We ran PBE+D3(BJ) on In₈Te₃Se₃S₂ (Pm) (-1% biaxial strain in the (001) plane) and found that its ΔE vs. the undeformed cell is 1.389 meV per atom and its average in-plane normal stress (+ tensile, − compressive) is -0.717 GPa.
We ran PBEsol on LaTe (Pm-3m) and found that its polycrystalline longitudinal sound velocity is 3.841 km/s, its v_t (polycrystal) is 2.144 km/s and its θ_D from the mean sound velocity is 231.2 K. Experimentally, LaTe (Fm-3m) has a Debye temperature of 175 K (calorimetric, low-temperature specific heat).
When Pb₄Zr₂Sb₂O₁₃ (Imm2) (at 9 GPa) is calculated with GLLB-SC, the computed minimum direct band gap is 3.885 eV.
When GeSn₅N₈ (I4̄) is calculated with PBE, the D_calc is 6.300 g/cm^3, the mean nearest-neighbour distance is 1.996 Å, the a-axis length is 7.479 Å, the lattice parameter c is 7.335 Å and the mean Sn-site bond distance (CN = 4) is 2.070 Å.
We ran PW91 on Sc4AlN5 (R-3m) (remark: doubtful: the gap is so narrow that the bands may be inverted) and found that its average electron effective mass is 0.27 m0.
We ran LDA on RhIrO4 (Cmmm) (+0.8% uniaxial strain along [001]) and found that its electronic density of states near the Fermi level (within about 0.2 eV) is 0.507 states/eV per atom.
We ran PBE+D3(BJ) on CdGa₂SnO₆ (P3̄m1) (+2% biaxial strain in the (0001) plane) and found that its out-of-plane strain normal to (0001) is -5.204 %.
When ZnFeCr₄S₈ (F4̄3m) is calculated with r2SCAN (remark: not the ground state), the computed electronic band gap is 0.00 eV.
We ran PBEsol on Cd₂SSe (P3m1) (+0.75% biaxial strain in the (11-20) plane) and found that its harmonic average of the effective mass of holes over crystal directions is 0.251 m0, its ΔE vs. the undeformed cell is 0.604 meV per atom and its average in-plane normal stress (+ tensile, − compressive) is 0.579 GPa.
We ran PBEsol on TaCu (C2/m) (-1.5% uniaxial strain along [100], other dimensions held) and found that its electronic density of states near the Fermi level (within about 0.2 eV) is 0.740 states/eV per atom, its ΔE vs. the undeformed cell is 2.594 meV per atom and its σ (uniaxial, tension positive) is -3.764 GPa.
When NaCr3Fe2O8 (R-3m) is calculated with PBE+U, the ΔE_f is -2.06 eV/atom.
When CdI2-type SnSe₂ (+3.6% shear strain between [1-100] and [0001]) is calculated with rev-vdW-DF2 (remark: doubtful: the gap is so narrow that the bands may be inverted), the harmonic average of the effective mass of holes over crystal directions is 0.597 m0.